Calculations on ZnTaNbSb3 (I212121) with PET-OMat-S (machine-learned potential) yield a cell volume per atom of 20.5 Å³/atom.

With r2SCAN meta-GGA, we obtain for In2Ag3 (C2/m) a cell volume per atom of 20.7 Å³/atom.

With GGA-PBEsol, we obtain for Ge7Si6C (R3m) (at 4 GPa) a cell volume per atom of 19.0 Å³/atom.

With r2SCAN meta-GGA, we obtain for RuPd2ZrSi4 (Pm) a cell volume per atom of 15.7 Å³/atom.

With optPBE-vdW, we obtain for B3 BeS ((111) in-plane biaxial strain of -1.5%) a cell volume per atom of 14.3 Å³/atom.

As measured, unstrained PdMn (Pm-3m) has a volume of 15.63 Å³/atom (diffraction). With r2SCAN meta-GGA, we obtain for B2 PdMn ((111) in-plane biaxial strain of -1%) (remark: not the ground state) a cell volume per atom of 14.9 Å³/atom.

With vdW-DF2, we obtain for Sc2ZnSb4 (P-4m2) (-0.8% biaxial strain in the (001) plane) a cell volume per atom of 27.2 Å³/atom.

Calculations on CuBaSb (P63/mmc) ((10-10) in-plane biaxial strain of +1.5%) with MS1 yield a cell volume per atom of 29.7 Å³/atom.

Calculations on InU (P4/mmm) with GGA-PBEsol yield a cell volume per atom of 21.4 Å³/atom.

Calculations on PbGe9 (I-4m2) ((100) in-plane biaxial strain of -0.5%) with GFN1-xTB (tight binding) yield a cell volume per atom of 25.7 Å³/atom.

Calculations on NiSeBr (C2/m) with rev-vdW-DF2 yield a cell volume per atom of 24.0 Å³/atom.

With GGA-PBEsol, we obtain for Y4Sb3Bi (Pmmm) a cell volume per atom of 29.1 Å³/atom.